{"formula": "cubic TaRu3", "sg": "Pm-3m", "xc": "PBE", "bulk modulus [GPa]": 286}
{"formula": "tetragonal In3P2Sb", "sg": "I-4m2", "case": "under 4.5 GPa pressure", "xc": "PBEsol", "volume [Å³ per atom]": 26.4}
{"formula": "trigonal GeZnO2", "sg": "P3m1", "xc": "SevenNet-0 (machine-learned potential)", "volume [Å³ per atom]": 14.7}
{"formula": "ScNbO4", "sg": "P-4m2", "case": "on the lattice of YNbO4", "xc": "PBE", "computed band gap [eV]": 1.85, "experimental value": "unstrained ScNbO4 (monoclinic wolframite-type, P2/c): band gap 4.8 eV (powder, UV-vis diffuse reflectance)"}
{"formula": "monoclinic cadmium metastannate", "sg": "C2/m", "xc": "HSE06@PBE", "computed smallest direct gap [eV]": 2.349, "experimental value": "CdSnO3 (Pnma): band gap 3.0 eV (powder)"}
{"formula": "GaAlP2", "sg": "P-4m2", "case": "+0.75% uniaxial strain along [001]", "xc": "PBEsol", "lowest optical phonon at the zone centre (negative if imaginary) [cm⁻¹]": 116.8, "mean electronic relative permittivity": 9.467, "long-wavelength refractive index (mean over directions)": 3.077}
{"formula": "rhombohedral InGaSe2", "sg": "R3m", "xc": "PBE+D3(BJ)", "volume [Å³ per atom]": 26.7}
{"formula": "trigonal Ga2SiTe", "sg": "P3m1", "xc": "LDA", "lowest optical phonon at the zone centre (negative if imaginary) [cm⁻¹]": 42.63}
{"formula": "tetragonal GaBP2", "sg": "P-4m2", "case": "constrained to the InBP2 lattice", "xc": "PBEsol+D3(BJ)", "remark": "without LO-TO splitting", "highest zone-center phonon [cm⁻¹]": 604}
{"formula": "tetragonal HgClI", "sg": "P-4m2", "case": "+3% [100]/[001] shear strain", "xc": "PBE+D3(BJ)", "energy relative to the unstrained cell [meV/atom]": 0.254, "shear stress [GPa]": 0.102}
{"formula": "monoclinic In3AlAs4", "sg": "Cm", "case": "+2% uniaxial strain parallel to [100]", "xc": "PBE", "longest distance from In to its first shell of neighbours [Å]": 2.707, "mean transverse strain [%]": -0.441}
{"formula": "monoclinic Bi4O3S3", "sg": "C2", "xc": "PBE+D3(BJ)", "remark": "without LO-TO splitting", "highest zone-center phonon [cm⁻¹]": 412}
{"formula": "orthorhombic HfZr2SiO8", "sg": "Amm2", "case": "constrained to the HfZr2TiO8 lattice", "xc": "r²SCAN", "remark": "doubtful", "hole mass (harmonic mean over directions) [m_e]": 2.911}
{"formula": "monoclinic K2Sn2Se5", "sg": "C2/c", "xc": "PBE", "remark": "doubtful: it includes the strain energy of another functional's geometry", "formation energy [eV per atom]": -0.67}
{"formula": "trigonal Cu2InAlO4", "sg": "P-3m1", "case": "-0.8% (0001) biaxial strain", "xc": "HSE03", "computed smallest direct gap [eV]": 3.053}
{"formula": "tetragonal LuAu2", "sg": "I4/mmm", "xc": "AM05", "density of states within about 0.2 eV of the Fermi level [states/eV per atom]": 0.317, "mean Fermi velocity [10⁵ m/s]": 7.283}